1. Co3Pt4Fe (P-4m2), (001) in-plane biaxial strain of +0.75%: GGA-PBEsol density of electronic states g(E) within roughly 0.2 eV on either side of the Fermi level 1.126 states/eV per atom, spin polarization near EF -47.64 %, highest spin magnetic moment among all atomic sites 2.765 μB, E(ε) − E(0) 1.566 meV per atom, mean in-plane normal stress in the tension-positive convention 2.367 GPa
2. Al3In3N4Sb2 (P3m1): PBE+D3(BJ) average volume per atom 17 Å^3/atom
3. AlGaNAs (P3m1): GGA-PBEsol crystal density 4.807 g/cc, average distance from each atom to its closest neighbor 2.083 angstrom, a-axis length 3.519 angstrom, length of lattice vector c 5.980 angstrom, average As-site bond length (4 nearest neighbors) 2.361 angstrom
4. HfGe2TiO8 (Pmm2), uniaxial strain ∥ [010]: +3%: PET-OMat-S+D3(BJ) (machine-learned potential) E(ε) − E(0) 5.150 meV per atom, σ (uniaxial, tension positive) 4.963 GPa
5. NbBiC2 (P63mc), under 1 GPa: PBE+D3(BJ) (remark: doubtful: the gap is so narrow that the bands may be inverted) effective mass of electrons 0.46 m_e
6. PbZnS2 (R-3m): GGA-PBE average volume per atom 21 Å^3/atom
7. GaAlPSb (R3m): rVV10 ΔHf -0.2 eV atom⁻¹
8. ordered Mg0.6Cd0.4O (R-3m), with the lattice vectors of Mg3Zn2O5: GGA-PBE calculated Eg 2.4 eV
9. CrTaSe4, sheet: GGA-PBEsol vacuum work function 5.1 eV
10. Ni2TaSi (P4mm): GGA-PBE polycrystalline shear wave velocity 1.942 km s⁻¹, θD from elastic constants 279.3 K
11. wurtzite ZnTe (P63mc): PBE0@PBE calculated Eg 2.9 eV [observed: ZnTe (P63mc): band gap 2.3 eV (nanostructure, micro-photoluminescence of single nanowires at room temperature)]
12. CoMn (P-6m2): TPSS calculated Eg 0.0 eV
13. CoRu (Pm-3m): GGA-PBEsol density of electronic states g(E) within roughly 0.2 eV on either side of the Fermi level 1.676 states/eV per atom, mean Fermi velocity ⟨vF⟩ 3.194 10⁵ m/s, spin polarization near EF -51.72 %, highest spin magnetic moment among all atomic sites 1.329 μB, energy per atom referenced to the Pm structure 184.5 meV per atom
14. AgKBr2 (P-3m1): HSE03 calculated Eg 3.3 eV
15. Zr2CO (P4/mmm): GGA-PBEsol density of electronic states g(E) within roughly 0.2 eV on either side of the Fermi level 0.359 states/eV per atom, mean Fermi velocity ⟨vF⟩ 7.500 10⁵ m/s, isotropic shear modulus μ (Hill approximation) 139.6 GPa, Young's modulus (Voigt–Reuss–Hill average) 350.1 GPa, elastic modulus C11 405.7 GPa, elastic modulus C12 212.0 GPa
16. Ga6N5P (P-6m2): PBE+D3(BJ) average volume per atom 17 Å^3/atom
17. InCaRbP2 (P-4m2): HSE06@PBE calculated Eg 1.6 eV
18. Sn3Ge5Se7Te (Pm): rev-vdW-DF2 directionally averaged hole effective mass (harmonic mean) 0.358 m_e
19. Ga2Au2SeTe3 (Fmm2), with the lattice vectors of In2Ga2SeTe3: GGA-PBEsol average distance from each atom to its closest neighbor 2.595 angstrom, average Au-site bond length (10 nearest neighbors) 3.347 angstrom
20. W2CSi (R-3m): r2SCAN+rVV10 ΔHf 0.1 eV atom⁻¹
21. NiFe5 (Cmmm), +1.5% (001) biaxial strain, out-of-plane dimension fixed: EAM (force field) E(ε) − E(0) 7.399 meV per atom, mean in-plane normal stress in the tension-positive convention 6.743 GPa
22. Nb2HfN3 (I4/mmm), with the lattice vectors of HfZr2N3: GGA-PBE average Nb-site bond length (6 nearest neighbors) 2.311 angstrom
23. CsBa2PBr2 (P-6m2): LAK average volume per atom 41 Å^3/atom
24. smithsonite (zinc carbonate): RPBE+U average volume per atom 10 Å^3/atom [observed: volume 9.39 Å³/atom (diffraction)]